Calculated properties

We ran DFT (r2SCAN) on BiAlO3 [C2/c] and found that its cell volume per atom is 11.0 A^3/atom. When NpO2I [P21/m] is calculated with r2SCAN+rVV10, the cell volume per atom is 22.5 A^3/atom. We ran r2SCAN+rVV10 on C9H9NO3 [P-1] and found that its cell volume per atom is 9.2 A^3/atom. Measurements on it find a volume of 9.24 Å³/atom (120 K, diffraction). We ran DFT (r2SCAN) on LaNiAs2 [P4/nmm] and found that its cell volume per atom is 20.5 A^3/atom. We ran r2SCAN+rVV10 on C6H9BrN4O [P-1] and found that its cell volume per atom is 10.3 A^3/atom. In the lab, C6H9BrN4O (P-1) shows a volume of 10.99 Å³/atom (223 K, diffraction). When Nb2MnPd [P4/mmm] is calculated with DFT (r2SCAN), the cell volume per atom is 16.1 A^3/atom. When CaYPd2 [P4/mmm] is calculated with DFT (r2SCAN), the cell volume per atom is 21.3 A^3/atom. When HoCo2Si2 [I4/mmm] is calculated with DFT (r2SCAN), the cell volume per atom is 14.2 A^3/atom. We ran r2SCAN+rVV10 on RbInS2 [C2/c] and found that its cell volume per atom is 29.4 A^3/atom. In experiments on it, the volume is 29.33 Å³/atom (diffraction). We ran r2SCAN+U on Mg30CrSnO32 [P4/mmm] and found that its cell volume per atom is 9.6 A^3/atom. When K3Ho2TmSe6 [C2/m] is calculated with r2SCAN+rVV10, the cell volume per atom is 27.9 A^3/atom. When Nb2O(PO4)2 [Cmce] is calculated with DFT (r2SCAN), the cell volume per atom is 12.6 A^3/atom. We ran DFT (r2SCAN) on BaSi2 [P6/mmm] and found that its cell volume per atom is 25.2 A^3/atom. When it is measured, the volume is 26.87 Å³/atom (diffraction). We ran DFT (r2SCAN) on AlNbO4 [C2/m] and found that its cell volume per atom is 11.8 A^3/atom. When RbZr2Se6 [Immm] is calculated with r2SCAN+rVV10, the cell volume per atom is 25.6 A^3/atom. We ran r2SCAN+U on Cs3UF8 [P63mc] and found that its cell volume per atom is 21.3 A^3/atom. When PaO(PO4) [C2/c] is calculated with DFT (r2SCAN), the cell volume per atom is 15.8 A^3/atom. When ScZr5Ru6 [Cmmm] is calculated with DFT (r2SCAN), the cell volume per atom is 17.2 A^3/atom. We ran r2SCAN+rVV10 on Tl6In3Br14 [P3] and found that its cell volume per atom is 34.0 A^3/atom. We ran DFT (r2SCAN) on Ag5Cu3HP4O16 [C2/c] and found that its cell volume per atom is 11.9 A^3/atom. Experimentally, it has a volume of 11.91 Å³/atom (293 K, diffraction). We ran r2SCAN+rVV10 on CsYBe2Cl8 [R-3] and found that its cell volume per atom is 25.2 A^3/atom. When Eu2NiRhIn4 [Amm2] is calculated with DFT (r2SCAN), the cell volume per atom is 22.5 A^3/atom. When TlCrSn2Cl8 [P-1] is calculated with r2SCAN+U+rVV10, the cell volume per atom is 26.4 A^3/atom. We ran DFT (r2SCAN) on Mg4Ir3Zn [I4/mmm] and found that its cell volume per atom is 15.1 A^3/atom.